DFT results

Formula & Space group & Case & Theory & Average volume per atom [Å³ per atom] & experimental value \\
\hline
AlCu & P6/mmm & uniaxial strain ε = -1.2% along [1-100] & r2SCAN meta-GGA & 15 & unstrained AlCu (C2/m): volume = 14.03 Å³/atom (diffraction) \\
ordered Ge0.25Si0.75 & P-6m2 & - & PET-MAD-S 1.6 (machine-learned potential) & 21 & - \\
Mg8Cu2AlZn & P422 & - & r2SCAN meta-GGA & 19 & - \\
tantalum disulphide (TaS2) & R-3m & uniaxial strain ε = -2.4% along [1-100] & rVV10 & 20 & unstrained TaS2 (Fmm2): volume = 35.06 Å³/atom (diffraction) \\
Pb4STe3 & C2/m & - & r2SCAN meta-GGA & 33 & - \\
SrCdC2N4 & Cmcm & - & SevenNet-0 (machine-learned potential) & 17 & - \\
Cr3Si-type Nb3Sb & - & +2.4% biaxial strain parallel to (110) & r²SCAN+SOC & 19 & unstrained Nb3Sb (Pm-3n): volume = 18.24 Å³/atom (diffraction) \\
Y2ScInN4 & I4/mmm & - & AM05 & 13 & - \\